Calculated properties

According to DFT-PBE, LaMnCoGe2 in I-4m2 (remark: not the ground state; doubtful) has an average DOS within approximately ±0.2 eV of the Fermi level of 0.815 states/eV per atom, a spin polarization around the Fermi energy of -16.39 % and a maximum local spin moment of 2.715 μ_B.

At the PET-MAD-S 1.6 (machine-learned potential) level, ordered PtGe0.5Si0.5 in Pmc21 (uniaxial strain ε = +1.6% along [100]) shows a cell volume per atom of 15.9 Å³/atom.

According to GFN1-xTB (tight binding), ordered NbS1.25Se0.75 in P3m1 (+1% (0001) biaxial strain) has a cell volume per atom of 16.8 Å³/atom.

According to PET-OMat-S (machine-learned potential), Sc2MnS4Cl2 in I4/mmm has a formation energy of -1.32 eV per atom.

According to EAM (force field), CoCuAl2 in R3m ((10-10) in-plane biaxial strain of +3%, no out-of-plane cell relaxation) has an E_strained − E_unstrained of 16.41 meV/atom and an average in-plane stress (tensile positive) of 5.940 GPa.

In the lab, SnSe2 (P-3m1) shows a volume of 25.64 Å³/atom (diffraction). According to DFT-PBEsol, SnSe2 in P42/mnm has a cell volume per atom of 27.5 Å³/atom.

According to DFT-PBEsol, InGaSc2N4 in P3m1 (P3m1 order with 10% unlike pairs) has an E_rel (reference: P3m1 ordering, 20% unlike pairs) of -8.154 meV/atom.

At the DFT-PBE level, ordered ZnSn0.5Ge0.5O3 in C2/m (+2% [001] uniaxial strain, lateral dimensions fixed) shows an electron band mass of 0.21 m_0.

At the optB88-vdW level, Bi3As3Te4Se2 in P3m1 (remark: doubtful: it includes the strain energy of another functional's geometry) shows a formation energy of -0.07 eV per atom.

At the DFT-PBE level, MgSnAs2 in R3m (+0.75% uniaxial strain along [11-20]) shows a cell volume per atom of 29.3 Å³/atom.

When CsAuCl3 (I4/mmm) is measured, the volume is 30.49 Å³/atom (diffraction). According to DFT-PBE, mixed-valence perovskite CsAuCl3 has a cell volume per atom of 32.9 Å³/atom.

At the rev-vdW-DF2 level, InBN2 in P-6m2 shows a cell volume per atom of 14.5 Å³/atom.

At the SevenNet-0 (machine-learned potential) level, Hf3Ti5Si8 in Pmm2 (remark: doubtful: it relaxed to a cell whose proportions differ from the given one's by over 8%) shows a lowest zone-center optical phonon frequency (negative if imaginary) of -64.97 cm^-1.

According to DFT-PBE, GeBi3SbS7 in P3m1 has a directionally averaged hole effective mass (harmonic mean) of 0.435 m_0.

In the lab, BaMoO4 (I41/a) shows a highest zone-centre phonon of 892 cm⁻¹ (spontaneous Raman). According to DFT-PBEsol, scheelite-type BaMoO4 in I41/a (remark: without LO-TO splitting) has a highest phonon wavenumber at q = 0 (without LO–TO splitting) of 886 cm^-1.

According to optB88-vdW, LiScN2I2 in P21/c has an average DOS within approximately ±0.4 eV of the Fermi level of 0.340 states/eV per atom.

According to DFT-r2SCAN, AlInO3 in R-3c has an electron band mass of 0.31 m_0.

According to MACE-MPA-0 (machine-learned potential), ordered Zn0.5Cd0.5Se in P3m1 (+2.4% (0001) biaxial strain) has an E_strained − E_unstrained of 8.225 meV/atom and an average in-plane stress (tensile positive) of 1.987 GPa.

According to DFT-PBEsol, GeCSe4 in C2/m (with the lattice vectors of SnCSe4) has an average DOS within approximately ±0.4 eV of the Fermi level of 0.385 states/eV per atom.

At the WC level, ordered Ga0.6Al0.4As0.4Sb0.6 in R3m shows a theoretical band gap of 0.00 eV.

At the DFT-PBE level, Sc3CoSi2Ge in Pnma shows a formation energy of -0.79 eV per atom.

According to DFT-PBEsol, TiSi in Cmmm has an average DOS within approximately ±0.2 eV of the Fermi level of 0.548 states/eV per atom and a mean Fermi speed of 4.359 10⁵ m/s.

At the DFT-PBE level, ScInBN3 in P3m1 shows an electron band mass of 0.39 m_0.

According to DFT-PBE, Na5AuO2S in P4/mmm (-0.8% (001) biaxial strain) has a directionally averaged hole effective mass (harmonic mean) of 1.488 m_0, an E_strained − E_unstrained of 0.701 meV/atom and an average in-plane stress (tensile positive) of -0.581 GPa.